1. BeAl2SiN4 (Pc): DFT-r2SCAN volumetric mass density 3.27 g/cm³, decomposition energy ΔEd (compound minus competing phases) 19 meV per atom, cohesion energy 5.85 eV per atom
2. Mg10(CN2)9Br2 (P-3m1): DFT-HSE06 calculated smallest direct gap 3.61 eV
3. tetragonal Sr4Ti3GeO12 (P4/m): HSEsol V/N 11.3 Å³/atom
4. monoclinic B5C2N5 (Cm), (130) face: DFT-r2SCAN surface energy per unit area 2.56 J/m^2
5. calcite-type FeBO3 (R-3c): DFT-r2SCAN weighted surface energy of the Wulff shape 0.88 J/m^2, largest {hkl} Wulff area fraction 72 %, equilibrium morphology flatness 1.34, elongation ratio of the Wulff shape 1, sphericity of the equilibrium crystal shape 0.88, 5 nm particle formation energy -2.048 eV per atom
6. rhombohedral Mg6CoO7 (R-3): r²SCAN, at 300 K with vibrations vibrationally corrected r²SCAN volume at 300 K 9.47 Å³/atom
7. orthorhombic CsAgHfTe3 (Cmcm): DFT-r2SCAN net magnetization 0.00 μB per atom
8. CsLa8Zn4Ge3AsO9 (P21/m): DFT-r2SCAN weighted surface energy of the Wulff shape 0.61 J/m^2, largest {hkl} Wulff area fraction 52 %, equilibrium morphology flatness 2.15, elongation ratio of the Wulff shape 1, sphericity of the equilibrium crystal shape 0.81, 5 nm particle formation energy -2.279 eV per atom
9. Al2WO6 (P321): DFT-r2SCAN net magnetization 0.00 μB per atom
10. cubic Na2MgCl4 (Fd-3m): r²SCAN+rVV10 V/N 23.7 Å³/atom
11. monoclinic FeCoSi2 (P2_1), (100) face: RPBE (remark: on (100), next to Co) RPBE dissociative adsorption energy of H2 (adjacent fragments) -0.30 eV
12. Tl2Ga2Se3S (C2/c): DFT-r2SCAN net magnetization 0.00 μB per atom
13. NaZr4C2O4 (P2/m): DFT-r2SCAN bulk elastic modulus 96 GPa
14. monoclinic Sc2Nb3Si4 (P2_1/c): DFT-r2SCAN shear modulus of elasticity 103 GPa, modulus of elasticity 254 GPa
15. trigonal Sr5Ta4O15 (P-3c1): DFT-HSE06 calculated band gap Eg 4.93 eV [measured: Sr5Ta4O15 (hexagonal, P-3m1): band gap = 4.75 eV (powder)]
16. hexagonal Ba4Ca8H21F3 (P-62m): DFT-r2SCAN net magnetization 0.00 μB per atom
17. orthorhombic Ce2Ta2C3 (Cmmm), (010) face: DFT-r2SCAN surface energy per unit area 1.41 J/m^2
18. ScZr3N4 (Pm-3m), face: (5 1 1): DFT-r2SCAN weighted surface energy of the Wulff shape 1.54 J/m^2, largest {hkl} Wulff area fraction 100 %, equilibrium morphology flatness 1, elongation ratio of the Wulff shape 1, sphericity of the equilibrium crystal shape 0.81, 5 nm particle formation energy -1.854 eV per atom
19. Zr2BN (Cmcm), neutral N vacancy, N-rich: DFT-r2SCAN defect formation enthalpy ΔHf 4.05 eV
20. orthorhombic MgNiIr (Imma): DFT-PBEsol ΔEf -0.24 eV per atom
21. triclinic SrCu16In8B7HSe31 (P1): r²SCANh V/N 20.8 Å³/atom
22. rhombohedral ordered Hf2IrPdSnSb0.5As0.5 (R3m), (01-15) face: DFT-r2SCAN (remark: may be polar) surface energy per unit area 1.91 J/m^2
23. PdRuIr2Te8 (P21/m), (30-1) surface: r²SCAN+rVV10 workfunction 5.14 eV
24. hexagonal CsNiV3O9 (P-6c2): DFT-r2SCAN V/N 16.3 Å³/atom
25. rhombohedral RbScTeS (R-3m): DFT-HSE06 calculated band gap Eg 0.84 eV
26. CaMgAlPN4 (Pc): DFT-HSE06 calculated band gap Eg 4.36 eV
27. orthorhombic FeTi5Sn2O16 (Pmmm): r²SCAN+U net magnetization 0.00 μB per atom
28. tetragonal HfSiSe (I4/mmm): r²SCAN+rVV10 V/N 18.7 Å³/atom [measured: HfSiSe (P4/nmm): volume = 18.27 Å³/atom (diffraction)]
29. trigonal NaV3N4 (P-3m1): DFT-r2SCAN largest local moment 0.92 Bohr magnetons, spontaneous magnetization 0.00 T, abs(P(EF)) 0.00 %, magnetic energy difference ΔE = E_other − EFM (lowest-energy other order) -50 meV per magnetic atom
30. rhombohedral SrPb2SbAs (R3m): rev-vdW-DF2 net magnetization 0.00 μB per atom
31. tetragonal Mg4VO5 (I4/m): DFT-HSE06 calculated smallest direct gap 3.25 eV, volumetric mass density 4.01 g/cm³, decomposition energy ΔEd (compound minus competing phases) 8 meV per atom
32. Rb3Zr2I7 (P-1): DFT-HSE06 calculated band gap Eg 0.90 eV